| compound | space group | case | functional | incompressibility [GPa] | observed |
|---|---|---|---|---|---|
| In2AlN2As | Imm2 | - | PET-MAD-S 1.6 (machine-learned potential) | 109 | - |
| monoclinic ordered InGa₀.₅Al₀.₅O₃ | #8 | - | MACE-MPA-0 (machine-learned potential) | 101 | - |
| BaK2S2 | P-3m1 | on the lattice of BaAg2S2 | DFT (PBEsol) | 102 | - |
| orthorhombic Mn₃AgZn₄ | #65 | - | SevenNet-l3i5 (machine-learned potential) | 90 | - |
| cubic W | #229 | - | DFT (r2SCAN) | 321 | bulk modulus = 323.2 GPa (bcc) |
| tetragonal Ga₂AlAs₃ | #119 | - | GFN1-xTB (tight binding) | 59 | - |
| orthorhombic ordered AuIn₀.₅Al₁.₅ | #42 | - | MACE-MPA-0 (machine-learned potential) | 85 | - |
| monoclinic Ir₃PdGeSi₃ | #6 | - | PET-OMat-S (machine-learned potential) | 181 | - |
| AlMoCo4 | F-43m | - | PET-OMat-S (machine-learned potential) | 207 | - |
| cubic ordered Na₀.₇₅Li₀.₂₅I | #215 | - | vdW-DF | 12 | - |
| cubic CdO | #216 | - | DFT (PBE) | 94 | CdO (Fm-3m): bulk modulus = 150 GPa (powder, high-pressure X-ray diffraction) |
| orthorhombic CoPdPt₂Ni₄ | #47 | - | SevenNet-l3i5 (machine-learned potential) | 222 | - |